- tetragonal erbium niobate (ErNbO4) (#119), under biaxial strain of +2% in the (001) plane, other dimensions fixed: DFT-PBEsol mean NN distance 2.025 Å, distance from niobium to the closest atom in its first coordination shell 1.957 Å, maximum distance from Nb to its first-shell neighbors 2.055 Å
- tetragonal Ba3O9Pb2Zr (#123): MACE-MPA-0 (machine-learned potential) stiffness matrix element C44 53.84 GPa, Poisson's ratio (Voigt–Reuss–Hill average) 0.270, longitudinal sound velocity vl (polycrystalline) 5.169 km/s, aggregate shear-wave velocity VS 2.903 km/s, Debye characteristic temperature from elastic data 380.8 K
- Zr5C2N3 (R-3m), at 8 GPa: DFT-PBEsol density of states within about 0.2 eV of the Fermi energy 0.242 states/eV per atom
- trigonal GeSc4Te7 (#164): rev-vdW-DF2 formation energy from the elements -1.0 eV atom⁻¹
- rhombohedral O3TiV (#161), (10-10) biaxial strain, ε = +1%: DFT (r2SCAN) maximum atom-resolved spin moment 2.138 Bohr magnetons, strain energy 1.903 meV per atom, average in-plane stress (σxx + σyy)/2 (tensile > 0) 3.178 GPa
- tetragonal HfO6Sr2Ti (#87): DFT-PBEsol average volume per atom 13 Å^3/atom
- rhombohedral Pb2STe (#166), -1% axial strain in the [11-20] direction: MACE-MPA-0 (machine-learned potential) strain energy 0.430 meV per atom, uniaxial stress (+ tensile, − compressive) -0.435 GPa
- NaLi2H3 (P-3m1): DFT-PBE calculated energy gap 3.8 eV
- YIr2Si2 (I4/mmm): DFT (r2SCAN) softest optical mode frequency at q = 0 (negative if unstable) 108.8 1/cm
- hexagonal Co3Ge2SiTi3 (#189), (0001) biaxial strain, ε = +0.5%: DFT-PBE lattice parameter along the a axis 6.195 Å, unit cell dimension c 3.669 Å, mass density 6.722 g/cm3, mean NN distance 2.452 Å, distance from titanium to the closest atom in its first coordination shell 2.608 Å, maximum distance from Ti to its first-shell neighbors 3.210 Å
- hexagonal CoFe (#187): PET-OMat-S (machine-learned potential) average volume per atom 10 Å^3/atom; vs measured: CoFe (Pm-3m): volume 11.66 Å³/atom (diffraction)
- CoPd (P3m1), spins ferromagnetic: DFT-PBE density of states within about 0.2 eV of the Fermi energy 1.184 states/eV per atom, spin polarization near the Fermi level -65.51 %, maximum atom-resolved spin moment 2.075 Bohr magnetons; vs measured: CoPd (alloy, Fm-3m): ordered moment 2 μB (for Co, neutron diffuse scattering)